Computed values

With DFT-PBE, we obtain for Ta3GeSi5 in C2 an E_form of -0.42 eV/atom. Calculations on MgGeTi2O6 in R3 with DFT-r2SCAN yield an E_form of -2.74 eV/atom. Calculations on B2 RuTi in Pm-3m with PET-OMAD-S (machine-learned potential) yield an E_form of -0.75 eV/atom. When RuTi (Pm-3m) is measured, the formation enthalpy is -154 kJ/mol (by calorimetry). Calculations on MgMn6Sn3Ge3 in P-6m2 with DFT-PBEsol yield an E_form of -0.07 eV/atom. With PET-OMAD-S (machine-learned potential), we obtain for BaAgAs in P63/mmc an E_form of -0.77 eV/atom. Calculations on LaY3Ta2Nb2O16 in C2 with DFT-r2SCAN yield an E_form of -3.54 eV/atom. With DFT-PBEsol, we obtain for Al4Zr2C5 in R-3m an E_form of -0.41 eV/atom. With LAK, we obtain for Ge7C in P-3m1 (remark: doubtful: it includes the strain energy of another functional's geometry) an E_form of 0.39 eV/atom.